Calculated properties

Formula & Symmetry & System & Theory & Computed band gap [eV] & experiment \\
\hline
CdHgS2 & P4/mmm, no. 123 & - & r²SCAN+D3(BJ) & 0.00 & - \\
kyanite (Al2SiO5) & - & -3.6% (100) biaxial strain & mBJ & 8.08 & unstrained Al2SiO5 (kyanite, P-1): band gap 9.4 eV (300 K, normal-incidence specular reflectance) \\
BaZnPbGa2 & Imm2, no. 44 & - & WC & 0.00 & - \\
L12 Fe3Ga & Pm-3m, no. 221 & FM configuration & SOGGA & 0.00 & - \\
Ba2MnZn2As2O2 & I4/mmm, no. 139 & non-spin-polarized & WC & 0.00 & - \\
AuBe5-type UNi5 & - & (001) plane strained biaxially by +3%, remaining dimensions unchanged & PBEsol & 0.00 & - \\
SrAsP2 & P-1, no. 2 & - & HSE06 & 1.11 & - \\
Rh8Cu & I4/mmm, no. 139 & sheared by +3% between the [001] and [100] axes & GAM & 0.00 & - \\
ZrNbSe3Te & Pm, no. 6 & -1.5% (001) biaxial strain & HSE06 & 0.00 & - \\
Li2BeSiTe4 & P1, no. 1 & - & sX-LDA & 0.80 & - \\
NaGeO & I4/mmm & - & r2SCAN & 0.00 & - \\
In3PAsSb & Pm, no. 6 & - & SCAN & 0.00 & - \\
CsPbCO3F & P-6m2, no. 187 & - & PBEsol & 3.40 & band gap 4.1 eV (experimental value quoted from Tran et al. 2014) \\
YPd5Al4 & P4/mmm, no. 123 & uniaxial strain ∥ [100]: +1.5% & HISS & 0.00 & - \\
LaCdPO & R-3m, no. 166 & keeping the LaZnPO lattice & r2SCAN & 1.58 & - \\
Ca4MgSe5 & R-3m, no. 166 & - & r²SCAN-L & 2.44 & - \\